Simulation summary

DFT-r2SCAN predicts that intermetallic Ba2AgAu6 (#12) has a calculated band gap of 0.00 eV.
r²SCAN+rVV10 gives ordered Mg0.5Cd0.5S (#10) a magnetic moment of 0.00 μB/atom.
r²SCAN+U predicts that the nickel indium aluminum oxide Ni2InAlO5 (#2) (remark: the magnetic order is undecided) has a magnetisation of 0.24 T.
r²SCAN+U gives the cesium copper nickel oxide CsCuNi3O8 (#194) a formation energy of -0.93 eV/atom.
DFT-r2SCAN gives the hafnium oxide Hf3O4 (#119) a density of 11.94 g/cm³, an energy above competing phases of 443 meV/atom, a cohesive energy of 7.17 eV/atom and a states at Fermi level of 0.44 per eV per atom.
DFT-r2SCAN predicts that hexagonal yttrium phosphate (#180) has a volume of 14.2 Å³/atom. In experiments on YPO4 (I41/amd), the volume is 11.90 Å³/atom (diffraction).
DFT-HSE06 predicts that CoFe3KMgO8 (#143) has a volume of 12.4 Å³/atom.
PET-MAD, harmonic, on a structure that the potential relaxed and DFT didn't gives Ti5Si2O (C2/m) a lowest optical phonon at Γ (negative if imaginary) by a learned potential of 177 cm⁻¹, a highest phonon at Γ without the LO shift by a learned potential of 463 cm⁻¹, a lowest phonon among the waves that double the cell (negative if imaginary) by a learned potential of 102 cm⁻¹, a most imaginary phonon (negative, or 0 if there is none) by a learned potential of 0 cm⁻¹, a top of the phonon spectrum by a learned potential of 463 cm⁻¹ and a mean phonon frequency by a learned potential of 281 cm⁻¹.
DFT-r2SCAN predicts that V3BC2 (Pmma) has a volume of 9.2 Å³/atom.
r²SCAN+rVV10 gives the niobium vanadium sulfide Nb2VS4 (#60) a volume of 17.0 Å³/atom.
DFT-r2SCAN predicts that the barium gadolinium oxide BaGdO (#129) has a formation energy of -2.01 eV/atom.
DFT-r2SCAN predicts that cobalt monoboride (#187) has a volume of 8.2 Å³/atom. Measurements on CoB (Pnma) find a volume of 7.86 Å³/atom (diffraction).